1. AgAl5 intermetallic (C2/m), (100)-oriented surface, 7.0 Å film: WC work function 3.87 eV
2. Ti2NiSn intermetallic (Ama2), (100)-oriented surface, 4.6 Å film: GGA-PBEsol work function 4.33 eV
3. ordered WSi1.5Ge0.5(010) surface (Amm2), 6.9 Å film: GGA-PBEsol work function 4.42 eV
4. Ni2AuSn intermetallic (Cmcm), (001)-oriented surface, 4.3 Å film: GGA-PBE work function 4.63 eV
5. Cu3Ni intermetallic (Pm-3m), (111)-oriented surface, 4.1 Å film: WC work function 5.00 eV
6. CdI2-type NiTe2(10-10) surface, 10.0 Å film: GGA-PBEsol work function 4.79 eV [measured: NiTe2 (P-3m1): work function = 4.5 eV (single crystal, (0001) face, 300 K, low-energy cutoff in two-photon photoemission)]
7. zirconium vanadium phosphide (ZrVP) (Pnma), (100)-oriented surface, 9.8 Å film: r²SCAN work function 4.63 eV
8. C, atomically thin sheet: GGA-PBE work function 4.22 eV
9. Mo4ReS10 (Cm), sheet, 1 layer: PBE+D3(BJ) work function 4.27 eV
10. WRu3 (P63/mmc), (0001) surface, 4.3 Å film: DFT-LDA work function 4.90 eV
11. tungsten rhenium boride (WReB) (Fmmm), (110)-oriented surface, 4.0 Å film: GGA-PBE work function 4.27 eV
12. tantalum tin selenide (TaSnSe4) (P2/m), atomically thin sheet, 4 layers: r2SCAN+rVV10 work function 5.44 eV
13. Ni2In3 (P-3m1), (10-10) surface, 7.5 Å film: DFT-LDA work function 4.42 eV
14. yttrium manganese silicide (YMnSi) (P4/nmm), (100)-oriented surface, 9.7 Å film: GGA-PBE work function 3.11 eV
15. Ag3Sn intermetallic (Pmmn), (100)-oriented surface, 9.6 Å film: PW91 work function 4.31 eV
16. orthorhombic TiNiSi (Pnma), (100) surface, 9.1 Å film: DFT-LDA work function 4.79 eV
17. ordered InSe0.75S0.25, Cd at the In position (site 4 of 4) in a sheet, 25% Cd: PBEsol+D3(BJ) (remark: doubtful) work function 5.76 eV
18. InCu3O2 (R-3m), (0001) surface, 9.7 Å film: WC work function 4.45 eV
19. IrRhNiAl3 intermetallic (P4mm), (110)-oriented surface, 4.2 Å film: GGA-PBE work function 4.84 eV
20. zirconium carbide (ZrC), thin (001)-oriented layer, about 9 Å thick, with Hf for the outermost Zr: RPBE work function 3.72 eV
21. delta′-NbN(10-10) surface (P63/mmc), 5.1 Å film: rVV10 work function 3.90 eV [measured: NbN (phase not stated): work function = 3.92 eV]
22. WP (P-6m2), (11-20) surface, 11.2 Å film: rVV10 work function 4.91 eV
23. MnAu2 (I4/mmm), (110) surface, 11.8 Å film: GGA-PBE work function 4.55 eV
24. NaCl-type ThN(001) surface, 7.7 Å film: GGA-PBEsol work function 2.17 eV [measured: ThN (Fm-3m): work function = 3.1 eV]
25. iridium telluride (IrTe2) (C2/m), (110)-oriented surface, 9.3 Å film: r²SCAN work function 5.07 eV [measured: IrTe2 (P-3m1): work function = 5.3 eV (single crystal, (001) face, 298 K, photoemission secondary-electron edge)]
26. PtNiZn2, (110) film, about 9 Å thick ({101} on the underlying tetragonal axes), with Co for the outermost Ni: GGA-PBEsol work function 4.95 eV
27. Co1 Ge1 Ni1 Si1(001) surface (P21), 13.8 Å film: DFT-LDA work function 4.65 eV
28. CaF2-type NiSi2(110) surface, 5.7 Å film: r²SCAN work function 5.08 eV [measured: NiSi2 (Fm-3m): work function = 5.03 eV]
29. TiAl4 (R-3m), (11-20) surface, 5.9 Å film: GGA-PBE work function 3.92 eV
30. tantalum tin selenide (TaSn3Se8) (P2/m), atomically thin sheet, 2 layers: GGA-PBEsol work function 5.33 eV
31. cobalt nickel silicide (CoNiSi4) (Pmmn), (100)-oriented surface, 3.8 Å film: GGA-PBEsol work function 4.71 eV
32. 1T-TiSe2 (P-3m1), sheet, 1 layer: DFT-LDA work function 5.58 eV